Calculated properties

LDA run on PtN2O2 [R-3m, rhombohedral] (remark: doubtful: it relaxed to a cell whose proportions differ from the given one's by over 8%) finished: static dielectric constant = 6
HSE06 run on In3Ni2Co [P4/mmm, tetragonal] finished: computed electronic band gap = 0.0 eV
vdW-DF2 run on NiIrNa2 [R3m, rhombohedral] finished: total magnetic moment per atom = 0.3 μB/atom
HSE06 run on RuMo3 [P2/m, monoclinic] (remark: doubtful: it includes the strain energy of another functional's geometry) finished: formation enthalpy = 0.1 eV/atom
PBEsol run on V2MoN [P4/nmm, tetragonal] finished: min. optical phonon freq. at Γ (imag. as negative) = 93.76 cm^-1
r2SCAN run on Si5C3 [R3m], +1% uniaxial strain along [0001] finished: DOS near EF (about ±0.2 eV) = 0.156 states/eV per atom, energy difference ΔE with respect to the unstrained lattice = 1.681 meV atom⁻¹, uniaxial normal stress (compression negative) = 4.345 GPa
HSE06 run on BiIrSr2O6 [P-1, triclinic] (remark: not the ground state; doubtful) finished: formation enthalpy = -1.7 eV/atom
HSE12s run on GaTaSc [P4/nmm, tetragonal] (remark: doubtful) finished: DOS near EF (about ±0.2 eV) = 0.312 states/eV per atom
HSE12s run on Pd2CuGa [P4/mmm] finished: computed electronic band gap = 0.0 eV
vdW-DF-C09 run on GaIn2Sc3N6 [P3m1, trigonal] finished: me* = 0.21 mₑ
MACE-MPA-0 (machine-learned potential) run on LiNaTe [P4/nmm, tetragonal] finished: formation enthalpy = -1.0 eV/atom
SG4 run on Ti2ZrGeO8 [I-4, tetragonal], in the unit cell of Hf2ZrGeO8 finished: computed min. direct gap = 2.207 eV
HSE06 run on chalcopyrite InCuSe2 [I-42d, tetragonal], under 2 GPa pressure finished: computed min. direct gap = 0.832 eV [experimental value: InCuSe2 (chalcopyrite, I-42d) at ambient pressure: band gap = 1.02 eV (300 K)]
rigid-ion Morse (force field) run on SnGeSiO6 [P312, trigonal], biaxially strained by -3% in the (0001) plane (remark: without LO-TO splitting) finished: highest phonon wavenumber at q = 0 (without LO–TO splitting) = 944 cm^-1
r2SCAN run on CrB-type CaSi (remark: without LO-TO splitting) finished: highest phonon wavenumber at q = 0 (without LO–TO splitting) = 379 cm^-1 [experimental value: CaSi (Cmcm): highest zone-centre phonon = 355.9 cm⁻¹ (film, micro-Raman at room temperature)]
MACE-MPA-0 (machine-learned potential) run on Al3NiPtCu [P4mm, tetragonal] finished: B0 = 166 GPa